r2SCANh gives ordered AgIn₀.₅Ga₀.₅O₂ [P3̄m1, trigonal] a calculated band gap of 1.57 eV.
r2SCAN+D3(BJ)-ATM predicts that Zn2SiO4-III [Pnma] has a calculated band gap of 3.37 eV. Measurements on Zn2SiO4 (willemite, R-3) find a band gap of 5.4 eV.
r2SCAN-L gives IrPd₃Zn₄ intermetallic [P4/mmm, tetragonal] a calculated band gap of 0.00 eV.
M11 predicts that Ag₄S₃O₃ [P1, triclinic] (at 2.5 GPa) (remark: doubtful) has a calculated band gap of 4.96 eV.
HSE06 gives cesium rubidium manganese oxide (CsRb₂MnO₄) [I4̄, tetragonal] (on the lattice of CsRb2ReO4) a calculated band gap of 3.62 eV.
r²SCAN gives Ge₇C [Amm2, orthorhombic] (+1.6% biaxial strain in the (001) plane, other dimensions held) a calculated band gap of 0.00 eV.
HSE06 gives ordered Zn₀.₅Cd₁.₅InPN₄ [P1, triclinic] a calculated band gap of 1.74 eV.
HSE06 gives LaNiGa intermetallic [P6̄m2, hexagonal] a calculated band gap of 0.00 eV.
HISS predicts that ZnSnSb2 [I-42d] (-0.75% biaxial strain in the (110) plane) has a calculated band gap of 0.93 eV. Experimentally, unstrained ZnSnSb2 (I-42d) has a band gap of 0.4 eV.
BEEF-vdW gives manganese cobalt nickel telluride (MnCoNi₂Te₈) [C2/m, monoclinic] (remark: not the ground state) a calculated band gap of 0.00 eV.
HISS predicts that Ga₅N₃As₂ [R3m, rhombohedral] (at 7.5 GPa) has a calculated band gap of 0.00 eV.
HISS+SOC predicts that Si₆CSn₃Ge₂ [C2, monoclinic] (remark: doubtful) has a calculated band gap of 0.43 eV.